Task: estimate the LAK result for CSi3 [P3m1].
Answer: volume per atom 15 Å³/atom

Task: estimate the DFT-LDA result for Sr₂HfNbO₆ [#123].
Answer: volume per atom 13 Å³/atom

Q: What does PBE+U give for LiMnO$_{6}$Si$_{2}$ [#15]?
A: The volume per atom is 11 Å³/atom.

Task: estimate the PET-MAD-S 1.6 (machine-learned potential) result for Pb2ZrNbO6 [P4/mmm] (at 20 GPa).
Answer: volume per atom 13 Å³/atom

Task: estimate the SevenNet-0 (machine-learned potential) result for O$_{9}$STe$_{2}$ [#65].
Answer: volume per atom 13 Å³/atom

Task: estimate the GGA-PBEsol result for Bi$_{4}$LaPt$_{4}$Y$_{3}$ [#8] (+2.4% biaxial strain in the (001) plane).
Answer: volume per atom 26 Å³/atom

Q: What does SevenNet-0 (machine-learned potential) give for AlGa$_{2}$InO$_{6}$ [#146] (+2.4% biaxial strain in the (0001) plane)?
A: The volume per atom is 11 Å³/atom.

Q: What does PET-OMat-S (machine-learned potential) give for Cr$_{3}$NbO$_{8}$ [#6]?
A: The volume per atom is 12 Å³/atom.

Q: What does PET-OMat-S (machine-learned potential) give for LaO$_{2}$SV [#123]?
A: The volume per atom is 15 Å³/atom.

Task: estimate the SevenNet-0 (machine-learned potential) result for B1 PbSe.
Answer: volume per atom 30 Å³/atom
When it is measured, the volume is 28.67 Å³/atom (298 K, diffraction).

Q: What does GGA-PBEsol give for In$_{2}$N$_{5}$Sc$_{2}$Y [#160]?
A: The volume per atom is 12 Å³/atom.

Q: What does SevenNet-0 (machine-learned potential) give for O$_{4}$SnZr [#5]?
A: The volume per atom is 27 Å³/atom.

Q: What does GGA-PBEsol give for KLaO$_{6}$Ti$_{2}$ [#123]?
A: The volume per atom is 12 Å³/atom.

Q: What does GGA-PBE give for C$_{2}$TaW [#166] (-3% biaxial strain in the (10-10) plane)?
A: The volume per atom is 10 Å³/atom.

Q: What does PET-OMat-S (machine-learned potential) give for CuPt-ordered In$_{0.5}$Ga$_{0.5}$Sb?
A: The volume per atom is 33 Å³/atom.

Task: estimate the PBE+D3(BJ) result for AlB$_{5}$P$_{6}$ [#38].
Answer: volume per atom 16 Å³/atom

Task: estimate the GGA-PBEsol result for marcasite-type P$_{2}$Ru.
Answer: volume per atom 14 Å³/atom
As measured, it has a volume of 14.42 Å³/atom (diffraction).

Task: estimate the PET-MAD-S 1.6 (machine-learned potential) result for PtSi$_{4}$Ti [#22] (at 20 GPa).
Answer: volume per atom 13 Å³/atom

Task: estimate the DFT-LDA result for ordered CdS$_{0.5}$Se$_{0.5}$ [#38].
Answer: volume per atom 22 Å³/atom

Task: estimate the PBE+D3(BJ) result for MoSSe$_{4}$Te$_{3}$W$_{3}$ [#6].
Answer: volume per atom 21 Å³/atom

Q: What does GGA-PBEsol give for Co3TlN [Pm-3m] (spins alternating (111) planes)?
A: The volume per atom is 11 Å³/atom.

Task: estimate the GGA-PBEsol result for MnP-type VAs [Pnma].
Answer: volume per atom 15 Å³/atom

Task: estimate the DFT-LDA result for Pb$_{3}$Se$_{7}$Zr$_{2}$ [#139].
Answer: volume per atom 27 Å³/atom

Q: What does PBE+D3(BJ) give for O$_{2}$SnZn [#156]?
A: The volume per atom is 15 Å³/atom.

Q: What does r²SCAN give for fluorite-type PtGa2 [Fm-3m]?
A: The volume per atom is 17 Å³/atom.
As measured, it has a volume of 17.21 Å³/atom (diffraction).

Q: What does spline MEAM (force field) give for Mo [Im-3m] (at 6 GPa)?
A: The volume per atom is 16 Å³/atom.
In the lab, Mo (Im-3m) at ambient pressure shows a volume of 15.57 Å³/atom (diffraction).

Q: What does GFN1-xTB (tight binding) give for Mo₃ReS₅Se₃ [Pm] (+0.75% isotropic strain within the (001) plane) (remark: doubtful: it relaxed to a cell whose proportions differ from the given one's by over 8%)?
A: The volume per atom is 19 Å³/atom.

Q: What does GGA-PBE give for TiC3O8 [C2/m] (remark: doubtful)?
A: The volume per atom is 10 Å³/atom.

Q: What does rigid-ion Morse (force field) give for O$_{3}$Sc$_{2}$ [#167]?
A: The volume per atom is 12 Å³/atom.
As measured, O3Sc2 (Ia-3) has a volume of 11.96 Å³/atom (diffraction).

Task: estimate the GFN1-xTB (tight binding) result for HfTi3O8 [Cmmm] (-1.5% uniaxial strain along [010]).
Answer: volume per atom 10 Å³/atom

Task: estimate the GGA-PBE result for ordered InP$_{0.8}$As$_{0.2}$ [#119] (-1.5% biaxial strain in the (001) plane).
Answer: volume per atom 27 Å³/atom

Task: estimate the SevenNet-0 (machine-learned potential) result for Cr$_{2}$MoN$_{4}$W [#25] (-0.75% biaxial strain in the (001) plane).
Answer: volume per atom 9 Å³/atom